First-principles data

dolomite CaMg(CO3)2 [R-3] was studied in vdW-DF3-opt2, Reuss's bound, as under hydrostatic pressure, where its bulk elastic modulus equals 92 GPa. When CaMg(CO3)2 (R-3) is measured, the bulk modulus is 94.9 GPa (dolomite, isotropic polycrystal average).

Within vdW-DF-cx, orthorhombic dipotassium sulfate (K2SO4) [Pnma] is found to have a bulk elastic modulus of 30 GPa.

Within r2SCAN meta-GGA, cubic potassium fluoride (KF) [Fm-3m] is found to have a bulk elastic modulus of 35 GPa. As measured, it has a bulk modulus of 29.3 GPa (carobbiite, static compression).

chalcopyrite-type zinc silicon diphosphide was studied in DFT (PBE), where its bulk elastic modulus equals 84 GPa. When it is measured, the bulk modulus is 97.5 GPa (powder).

Within r2SCAN+U, Reuss's bound, as under hydrostatic pressure, CeVO4 [I41/amd] is found to have a bulk elastic modulus of 110 GPa. Measurements on CeVO4 (I41/amd) find a bulk modulus of 112 GPa (powder, high-pressure XRD).

strontianite (strontium carbonate) was studied in PET-OMAD, Reuss's bound at 300 K, on a structure that the potential relaxed and DFT didn't, where its bulk elastic modulus equals 53 GPa. As measured, it has a bulk modulus of 58 GPa (strontianite, isothermal, pressure derivative assumed 4, DAC compression).

Within r2SCAN meta-GGA, rock-salt europous oxide is found to have a bulk elastic modulus of 107 GPa. Experiment gives it a bulk modulus of 118 GPa (high-pressure compression).

Within SCAN, cubic dilithium oxide (Li2O) [Fm-3m] is found to have a bulk elastic modulus of 88 GPa. As measured, it has a bulk modulus of 82 GPa (300 K, from elastic constants by inelastic neutron scattering).

Within vdW-DF2, CsMnBr3 [P63/mmc] is found to have a bulk elastic modulus of 16 GPa.

Within B3LYP, Ti2CS MAX phase is found to have a bulk elastic modulus of 180 GPa. When it is measured, the bulk modulus is 191 GPa (MAX phase).

rhombohedral KAl3S2O14H6 [R-3m] was studied in PBE0, Reuss's bound, as under hydrostatic pressure, where its bulk elastic modulus equals 47 GPa.

Within OFR2, chalcopyrite copper thiogallate is found to have a bulk elastic modulus of 86 GPa. In the lab, CuGaS2 (I-42d) shows a bulk modulus of 96 GPa (chalcopyrite).

cubanite (Fe2CuS3) [Pnma] was studied in AM05 (remark: it relaxed far from the starting structure), where its bulk elastic modulus equals 62 GPa. Experiment gives Fe2CuS3 (Pnma) a bulk modulus of 55.3 GPa (cubanite, single crystal, isothermal, pressure derivative assumed 4, static compression).

Within revTPSS, TbPO4 [I41/amd] is found to have a bulk elastic modulus of 142 GPa.

Within optB86b-vdW, rock-salt europium monoselenide is found to have a bulk elastic modulus of 49 GPa. Experiment gives it a bulk modulus of 52 GPa (cubic).

Within r2SCAN0, Ca3Al2Si3O12 [Ia-3d] is found to have a bulk elastic modulus of 180 GPa. In experiments on it, the bulk modulus is 168.4 GPa (grossular, garnet, single crystal, 298 K, adiabatic, 99 mol% grossular).

germanium (Ge) was studied in r2SCAN+D3, where its bulk elastic modulus equals 74 GPa. Experiment gives it a bulk modulus of 75.8 GPa (diamond cubic).

Within revTPSS, rhombohedral tetraboron carbide [R-3m] is found to have a bulk elastic modulus of 231 GPa. In the lab, it shows a bulk modulus of 240 GPa (ceramic, 298 K, sample density 2514 kg/m3, ultrasonic).

orthorhombic PbFeO4B [Pnma] was studied in LAK, Reuss's bound, as under hydrostatic pressure, where its bulk elastic modulus equals 69 GPa.

Within r2SCAN meta-GGA, TmZn [Pm-3m] is found to have a bulk elastic modulus of 73 GPa. Measurements on it find a bulk modulus of 70.7 GPa (300 K).

hexagonal GaTi2N [P6_3/mmc] was studied in LAK, where its bulk elastic modulus equals 166 GPa. Experimentally, it has a bulk modulus of 189 GPa (anvil cell compression).

C15 V2Ta was studied in revTPSS, where its bulk elastic modulus equals 213 GPa. When it is measured, the bulk modulus is 194 GPa (resonant ultrasound spectroscopy).

Within HSE06+D3, Reuss's bound, as under hydrostatic pressure, α-stannous selenide is found to have a bulk elastic modulus of 40 GPa. Experiment gives it a bulk modulus of 39.8 GPa (GeS-type orthorhombic (Phase I), powder, 300 K, EOS fit to synchrotron XRD P-V data).

tetragonal tungsten silicide [I4/mmm] was studied in PBE0, where its bulk elastic modulus equals 245 GPa. Experiment gives it a bulk modulus of 222 GPa.